DFT results

Within DFT-HSE06, Cs₂YbCl₄ (space group I4/mmm) (at 4.5 GPa) (remark: without LO-TO splitting) is found to have a top optical phonon of 317 cm-1.
LaYRu2Ge2Si4 (space group Amm2) was studied in SevenNet-l3i5 (machine-learned potential) (remark: without LO-TO splitting), where its top optical phonon equals 431 cm-1.
Within HISS, YHfPdCu (space group F4̄3m) (remark: without LO-TO splitting) is found to have a top optical phonon of 177 cm-1.
Within PET-OMAD-S (machine-learned potential), Cu₂SnTe₃ (space group Imm2) (remark: without LO-TO splitting) is found to have a top optical phonon of 183 cm-1.
WTiSiC₃ (space group P3m1) was studied in DFT-PBEsol (remark: without LO-TO splitting), where its top optical phonon equals 782 cm-1.
Within PET-MAD-S 1.6 (machine-learned potential), Na₂AgPO₄ (space group I4̄2m) (remark: without LO-TO splitting) is found to have a top optical phonon of 972 cm-1.
Within SevenNet-0 (machine-learned potential), Sr₂CaCu (space group P4mm) (remark: without LO-TO splitting) is found to have a top optical phonon of 151 cm-1.
Ba₂MnZn₂As₂O₂ (space group I4/mmm) (+1% biaxial strain in the (001) plane) was studied in PET-OMat-S (machine-learned potential) (remark: without LO-TO splitting), where its top optical phonon equals 388 cm-1.
La₂CdCu (space group P4/mmm) was studied in DFT (LDA) (remark: without LO-TO splitting), where its top optical phonon equals 114 cm-1.
wurtzite ZnO (+3% shear strain between [1-100] and [11-20]) was studied in BLYP (remark: without LO-TO splitting), where its top optical phonon equals 515 cm-1. Experimentally, unstrained ZnO (P63mc) has a highest zone-centre phonon of 551.7 cm⁻¹ (single crystal, 10 K, inelastic neutron scattering).
Ta₂NiIrPt₂Zn₂ (space group C222) (+0.8% biaxial strain in the (001) plane) was studied in CHGNet 0.3.0 (machine-learned potential) (remark: without LO-TO splitting), where its top optical phonon equals 157 cm-1.
Within DFT-r2SCAN, CuGeP2 (space group I-42d) (remark: without LO-TO splitting) is found to have a top optical phonon of 363 cm-1.
Within DFT (LDA), Ga₄PAs₂Sb (space group Pmm2) (remark: without LO-TO splitting) is found to have a top optical phonon of 357 cm-1.
Within PBEsol+D3(BJ), double perovskite Ba₂CdWO₆ (remark: without LO-TO splitting) is found to have a top optical phonon of 854 cm-1. In experiments on it, the highest zone-centre phonon is 845 cm⁻¹ (powder, Raman).
MnPtNi₄ (space group Cmmm) (-1.5% uniaxial strain along [100]) was studied in DFT-PBEsol (remark: without LO-TO splitting), where its top optical phonon equals 269 cm-1.
Ta₄ZnC₂S (space group P6̄m2) was studied in SevenNet-0 (machine-learned potential) (remark: without LO-TO splitting), where its top optical phonon equals 511 cm-1.
BaSrMgMoO₆ (space group F4̄3m) (at 15 GPa) was studied in DFT-PBEsol (remark: without LO-TO splitting), where its top optical phonon equals 884 cm-1.
Au2InGaTe4 (space group I-42m) was studied in vdW-DF2 (remark: without LO-TO splitting), where its top optical phonon equals 163 cm-1.
Within DFT-r2SCAN, AgCd₂GaTe₄ (space group I4̄2m) (+0.5% biaxial strain in the (001) plane) (remark: without LO-TO splitting) is found to have a top optical phonon of 194 cm-1.
Pb₆CdTe₇ (space group I4/mmm) was studied in DFT-PBEsol (remark: without LO-TO splitting), where its top optical phonon equals 129 cm-1.
Within DFT-PBEsol, SrZn₂GaSi (space group I4mm) (+2.4% uniaxial strain along [100]) (remark: without LO-TO splitting) is found to have a top optical phonon of 318 cm-1.
HfGaSe (space group P4/nmm) was studied in DFT-HSE06 (remark: without LO-TO splitting), where its top optical phonon equals 223 cm-1.
Within PET-OMat-S (machine-learned potential), Y₃IrNi₂Al₃ (space group P6̄2m) (remark: without LO-TO splitting) is found to have a top optical phonon of 300 cm-1.
Within DFT-r2SCAN, SrVF₆ (space group R3̄m) (remark: without LO-TO splitting) is found to have a top optical phonon of 641 cm-1.
Within DFT-PBEsol, BaSrAgBi (space group F4̄3m) (at 2 GPa) (remark: without LO-TO splitting) is found to have a top optical phonon of 107 cm-1.
Within PET-MAD-S 1.6 (machine-learned potential), NiAs-type ScTe (remark: without LO-TO splitting) is found to have a top optical phonon of 219 cm-1.
Within DFT-HSE06, Pd₂AgAl (space group P4/mmm) (remark: without LO-TO splitting) is found to have a top optical phonon of 320 cm-1.
Within DFT-r2SCAN, full-Heusler MnCo₂Sn (-1.5% biaxial strain in the (001) plane) (remark: without LO-TO splitting) is found to have a top optical phonon of 256 cm-1.
NaHS (space group I4/m) was studied in DFT-r2SCAN (remark: without LO-TO splitting), where its top optical phonon equals 2518 cm-1.
Within DFT-HSE06, Li₂NaInCl₆ (space group R3) (remark: without LO-TO splitting) is found to have a top optical phonon of 279 cm-1.
B₄PAs₂Sb (space group R3m) was studied in DFT-r2SCAN (remark: without LO-TO splitting), where its top optical phonon equals 781 cm-1.
Within rVV10, MgC₂ (space group P4₂/mnm) (remark: without LO-TO splitting) is found to have a top optical phonon of 1926 cm-1.